First-principles data

Task: estimate the DFT-LDA result for MgIn3 [P4/mmm] (relaxed from Cmmm).
Answer: Debye temperature from elastic constants 156.9 K

As measured, HfN (Fm-3m) has a Debye temperature of 421 K (calorimetric).
Task: estimate the GGA-PBEsol result for rock-salt HfN [Fm-3m].
Answer: Debye temperature from elastic constants 512.4 K

Task: estimate the GGA-PBEsol result for SbTaO4 [Cmmm].
Answer: Debye temperature from elastic constants 400.6 K

Measurements on Ni (Fm-3m) find a Debye temperature of 450 K (calorimetric, low-temperature limit).
Task: estimate the r²SCAN result for Ni [Fm-3m].
Answer: Debye temperature from elastic constants 502.8 K

Q: What does GGA-PBE give for NaTlZn2F6 [Pmm2]?
A: The Debye temperature from elastic constants is 311.8 K.

Task: estimate the SevenNet-l3i5 (machine-learned potential) result for ordered In0.4Ga0.6N [C2].
Answer: Debye temperature from elastic constants 464.5 K

Task: estimate the SevenNet-0 (machine-learned potential) result for In6P3AsSb2 [Pm].
Answer: Debye temperature from elastic constants 188.1 K

Task: estimate the r²SCAN result for W3Mo3PtAg [Pmmm].
Answer: Debye temperature from elastic constants 362.1 K

Q: What does GGA-PBEsol give for ordered Hg0.25Zn0.75Te [P3m1]?
A: The Debye temperature from elastic constants is 191.6 K.

Q: What does PET-OMAD-S (machine-learned potential) give for Sn2SiGe3 [Cm]?
A: The Debye temperature from elastic constants is 265.0 K.

Q: What does PET-MAD-S 1.6 (machine-learned potential) give for In4Ga2N3As3 [Cm]?
A: The Debye temperature from elastic constants is 311.1 K.

Q: What does GGA-PBEsol give for Pb2SnTiO6 [P4mm]?
A: The Debye temperature from elastic constants is 359.4 K.

Task: estimate the PET-OMAD-S (machine-learned potential) result for InGa2AlSb4 [Pmm2].
Answer: Debye temperature from elastic constants 228.1 K

Q: What does GGA-PBEsol give for ZnSiN2 [R3m]?
A: The Debye temperature from elastic constants is 664.6 K.

Task: estimate the Stillinger-Weber (force field) result for ordered ZnSe0.5Te0.5 [P3m1].
Answer: Debye temperature from elastic constants 276.7 K

Experimentally, Ag (Fm-3m) has a Debye temperature of 225 K (compiled low-temperature limit).
Q: What does GGA-PBEsol give for face-centered cubic Ag?
A: The Debye temperature from elastic constants is 239.2 K.